DFT results

When the (10-12) face of YNbN2 (P63/mmc, #194) is calculated with r2SCAN, the γ_surf is 1.93 J m⁻².

We ran DD-RSH-CAM with spin-orbit coupling on BiAlO3 (Pcca, #54) and found that its calculated bandgap energy is 4.22 eV.

We ran LDA on Sc2HfCO2 (P63/mmc, #194) and found that its shear modulus G is 148 GPa and its E is 361 GPa.

When Hf2HgSnB3 (P-3m1, #164) is calculated with r2SCAN, the average volume per atom is 14.7 Å³/atom.

When La2ScGaO6 (P21/c) is calculated with HSE06, the calculated bandgap energy is 5.92 eV.

We ran G0W0@r2SCAN on Cd(OH)F (P63mc, #186) and found that its bandgap calculated with G0W0 is 4.96 eV.

When Be13C5N2 (C2, #5) is calculated with r2SCAN, the calculated E_g^dir is 1.88 eV.

When CaNb2O6 (Pnma) is calculated with r2SCAN, the average volume per atom is 12.4 Å³/atom. In the lab, CaNb2O6 (Pbcn) shows a volume of 12.41 Å³/atom (diffraction).

When AgWS2I (P2/c, #13) is calculated with r2SCAN+rVV10, the formation energy per atom is -0.64 eV/atom.

We ran r2SCAN on WAlSi (P4/nmm, #129) and found that its mass per unit volume is 9.25 g/cm3, its E_hull (compound itself excluded from the hull) is 51 meV per atom, its cohesive energy is 5.61 eV/atom and its density of states at the Fermi level is 0.60 per eV per atom.

When SiO2 (P-1, #2) is calculated with HSE06, the calculated bandgap energy is 7.41 eV. When SiO2 (phase not stated) is measured, the band gap is 9.0 eV (300 K).

We ran HSE06 on YScN2 (Fd-3m) and found that its calculated E_g^dir is 0.92 eV and its calculated electronic band gap E_g with SOC included is 0.90 eV.